DFT results

| Formula | Symmetry | System | Method | Remark | Result | experiment |
|---|---|---|---|---|---|---|
| SnSi7C8 | Pm | - | TPSS | doubtful: it includes the strain energy of another functional's geometry | formation energy -0.17 eV/atom | - |
| In3GaTeSe3 | P3m1 | (0001) in-plane biaxial strain of +2.4%, no out-of-plane cell relaxation | HSE06 | doubtful: the step to a band edge, which was taken from another method's bands, may not hold here | theoretical band gap 0.30 eV | - |
| ScPO4 | I-4 | - | PBE | without LO-TO splitting | highest zone-center phonon frequency 1060 cm-1 | - |
| rock-salt TiN | Fm-3m | - | PBE | - | volume 9.6 Å³/atom | volume 9.49 Å³/atom (diffraction) |
| Li2HfWO6 | R3 | - | optB88-vdW | doubtful: it includes the strain energy of another functional's geometry | formation energy -2.88 eV/atom | - |
| In6P2As3Sb | P3m1 | +3% biaxial strain in the (0001) plane, other dimensions held | PBEsol | - | density of states within about 0.4 eV of the Fermi level 0.491 states/eV per atom; energy relative to the unstrained cell 18.95 meV/atom; mean in-plane stress, positive in tension 4.075 GPa | - |
| In3NPAs | P3m1 | -1.5% uniaxial strain along [0001] | PBE | - | mean transverse strain 0.427 % | - |
| NbMo2CrN4 | P-6m2 | - | PBEsol | - | formation energy -0.79 eV/atom | - |
| Pb2ScVO6 | Amm2 | - | HSEsol | - | theoretical smallest direct gap 3.236 eV | - |
| Cs2AgScCl6 | P4/mmm | - | PBE | - | formation energy -1.92 eV/atom | - |
| InGaAlSb3 | P3m1 | -3.6% isotropic strain within the (0001) plane | PBEsol | doubtful: the gap is so narrow that the bands may be crossed or inverted | theoretical smallest direct gap 0.033 eV | - |
| BN | P-6m2 | +2% isotropic strain within the (0001) plane | rev-vdW-DF2 | - | volume 9.2 Å³/atom | unstrained BN (F-43m): volume 5.91 Å³/atom (diffraction) |
| Al4PAs3 | Cm | - | PBE0@PBE | - | theoretical smallest direct gap 3.177 eV | - |
| RuO2 | P42/mnm | at 6 GPa | GFN1-xTB (tight binding) | - | volume 10.2 Å³/atom | RuO2 (P42/mnm) at ambient pressure: volume 10.45 Å³/atom (diffraction) |
| Y2Bi2SbCl | P3m1 | - | r²SCAN+rVV10 | - | volume 31.9 Å³/atom | - |
| MgCd4Zn3O8 | Pm | uniaxially strained by -1.2% along [001] | SevenNet-0 (machine-learned potential) | - | volume 14.5 Å³/atom | - |
| ZnSiN2 | P3m1 | - | r2SCAN | - | theoretical smallest direct gap 1.130 eV | - |
| WMoCo6 | P-6m2 | +0.8% isotropic strain within the (11-20) plane | PET-OMat-S (machine-learned potential) | - | volume 11.6 Å³/atom | - |
| trigonal Li2ZrF6 | - | -0.5% isotropic strain within the (0001) plane | PBEsol | without LO-TO splitting | highest zone-center phonon frequency 573 cm-1 | - |
| LiIn2H6 | P321 | - | PET-OMat-S (machine-learned potential) | without LO-TO splitting | highest zone-center phonon frequency 1101 cm-1 | - |
| CsHgVF6 | Imma | - | r2SCAN | - | net magnetic moment 0.00 μB/atom | - |
| Al6N5P | Cm | -3% isotropic strain within the (001) plane | HSE06@PBE | - | theoretical smallest direct gap 1.313 eV | - |
| zinc-blende SiGe | F-43m | -0.8% isotropic strain within the (001) plane | optB88-vdW | - | energy relative to the unstrained cell 1.282 meV/atom; mean in-plane stress, positive in tension -1.173 GPa | - |
| Ca2Cr2O5 | Pbam | (001) in-plane biaxial strain of +2%, no out-of-plane cell relaxation | HSE06 | not the ground state; doubtful | theoretical band gap 1.78 eV | - |
| Ni | Im-3m | - | LDA | - | density of states within about 0.2 eV of the Fermi level 1.798 states/eV per atom; mean Fermi velocity 2.585 10⁵ m/s; spin polarisation near the Fermi level -50.70 %; largest spin moment on one atom 0.513 μB | Ni (fcc, Fm-3m): ordered moment 0.6 μB (for Ni, 0 K, neutron diffraction) |
| ZrSnSe4 | Imma | +1% biaxial strain in the (100) plane | MACE-MPA-0 (machine-learned potential) | - | energy relative to the unstrained cell 0.933 meV/atom; mean in-plane stress, positive in tension 0.521 GPa | - |
| MgZn2S3 | P3m1 | - | PBE | - | volume 21.5 Å³/atom | - |
| Y2CoZn4Pb4 | Pmm2 | +2% isotropic strain within the (010) plane | LDA | - | density of states within about 0.4 eV of the Fermi level 0.511 states/eV per atom | - |
| Y3InO | Pm-3m | - | PBEsol | - | Poisson's ratio (Hill average) 0.253; longitudinal speed of sound in a polycrystal 5.053 km/s; transverse speed of sound in a polycrystal 2.904 km/s; elastic Debye temperature 348.0 K | - |
| GaAlSe3 | R32 | - | MACE-MPA-0+D3(BJ) (machine-learned potential) | - | formation energy -0.63 eV/atom | - |
| Hf2SnS6 | P-3m1 | - | PBE+D3(BJ) | - | volume 21.9 Å³/atom | - |
| 2H-SnS2 | - | -1.6% isotropic strain within the (0001) plane | HSE06@PBE | - | theoretical smallest direct gap 2.705 eV | unstrained SnS2 (CdI2 type (C6), P-3m1): smallest direct gap 2.88 eV (direct transition, optical absorption) |